DFT results

DFT (r2SCAN) predicts that hexagonal Ge1 Ni1 V1 (P-6m2, No. 187) has a density of states within about 0.2 eV of the Fermi level of 0.999 states/eV per atom and a mean Fermi velocity of 1.907 10⁵ m/s.
DFT (PBEsol) gives CoNiAg (P3m1) a density of states within about 0.2 eV of the Fermi level of 1.218 states/eV per atom, a mean Fermi velocity of 2.743 10⁵ m/s, a spin polarisation near the Fermi level of -73.51 % and a largest spin moment on one atom of 1.728 μB.
Measurements on unstrained Fe1 Ni3 (Pm-3m) find an ordered moment of 2.75 μB (for Fe, neutron diffraction). DFT (r2SCAN) predicts that tetragonal Fe1 Ni3 (I4/mmm, No. 139) (keeping the Ni3Sn lattice) has a density of states within about 0.2 eV of the Fermi level of 0.928 states/eV per atom, a mean Fermi velocity of 2.727 10⁵ m/s, a spin polarisation near the Fermi level of -67.92 % and a largest spin moment on one atom of 3.309 μB.
HSE12s predicts that Ir3Co (I4/mmm) (-2% uniaxial strain along [001]) has a density of states within about 0.2 eV of the Fermi level of 0.407 states/eV per atom, a spin polarisation near the Fermi level of -2.24 % and a largest spin moment on one atom of 2.541 μB.
v2-sregTM predicts that La3Pt2AuIn3 (P-62m) has a density of states within about 0.2 eV of the Fermi level of 0.649 states/eV per atom.
DFT (r2SCAN) gives cubic Al1 Br6 Ga1 (Fm-3m, No. 225) a density of states within about 0.2 eV of the Fermi level of 0.395 states/eV per atom.
hybrid DFT (HSE06) predicts that monoclinic Ge1 Ni1 Si1 Zr2 (C2/m, No. 12) (+2.4% biaxial strain in (001), no Poisson relaxation) has a density of states within about 0.2 eV of the Fermi level of 0.409 states/eV per atom, an energy relative to the unstrained cell of 20.49 meV/atom and a mean in-plane stress, positive in tension of 7.943 GPa.
DFT (PBEsol) gives rhombohedral Al6 Co1 Pt1 (R3m, No. 160) a density of states within about 0.2 eV of the Fermi level of 0.575 states/eV per atom, a spin polarisation near the Fermi level of -26.33 % and a largest spin moment on one atom of 0.984 μB.
hybrid DFT (HSE06) predicts that Au2CdGeSe4 (Amm2) has a density of states within about 0.2 eV of the Fermi level of 0.223 states/eV per atom.
DFT (r2SCAN) predicts that tetragonal Ag1 Au3 (I4/mmm, No. 139) has a density of states within about 0.2 eV of the Fermi level of 0.262 states/eV per atom, a mean Fermi velocity of 12.86 10⁵ m/s, a shear modulus (Hill average) of 24.77 GPa, a Young's modulus (Hill average) of 70.17 GPa, an elastic constant C11 of 159.5 GPa and an elastic constant C12 of 129.5 GPa.
HSE12 predicts that W2Mn4GeSi (P4/mmm) has a density of states within about 0.2 eV of the Fermi level of 0.099 states/eV per atom, a shear modulus (Hill average) of 145.2 GPa, a Young's modulus (Hill average) of 373.1 GPa, an elastic constant C11 of 505.1 GPa, an elastic constant C12 of 207.6 GPa and an elastic constant C13 of 156.5 GPa.
r2SCAN+rVV10 predicts that trigonal S4 Sn3 Te2 (P3m1, No. 156) (keeping the Mo3S4Te2 lattice) has a density of states within about 0.2 eV of the Fermi level of 0.277 states/eV per atom.
hybrid DFT (HSE06) gives tetragonal Ru1 Sc1 Zn5 (P4/mmm, No. 123) (+2.4% biaxial strain in (001), no Poisson relaxation) a density of states within about 0.2 eV of the Fermi level of 0.527 states/eV per atom, an energy relative to the unstrained cell of 10.59 meV/atom and a mean in-plane stress, positive in tension of 3.940 GPa.
DFT (r2SCAN) predicts that tetragonal Ba1 Ga6 Pd1 (P4/mmm, No. 123) (ε_biax = +2% in the (001) plane) has a density of states within about 0.2 eV of the Fermi level of 0.350 states/eV per atom, an energy relative to the unstrained cell of 5.694 meV/atom and a mean in-plane stress, positive in tension of 2.238 GPa.
In experiments on Ba2LuRuO6 (Fm-3m), the ordered moment is 2.43 μB (for Ru, with the magnetic form factor of Zr⁺, at 5 K, by neutron diffraction, on a powder). DFT (r2SCAN) gives Ba2LuRuO6 (P4/mmm) a density of states within about 0.2 eV of the Fermi level of 0.220 states/eV per atom and a largest spin moment on one atom of 1.937 μB.
r2SCAN+rVV10 gives rhombohedral Nb1 S2 (R-3m, No. 166) (under uniaxial strain of -2% in the [11-20] direction) a density of states within about 0.2 eV of the Fermi level of 0.577 states/eV per atom, a mean Fermi velocity of 4.576 10⁵ m/s, an energy relative to the unstrained cell of 3.534 meV/atom and a uniaxial stress, positive in tension of -2.904 GPa.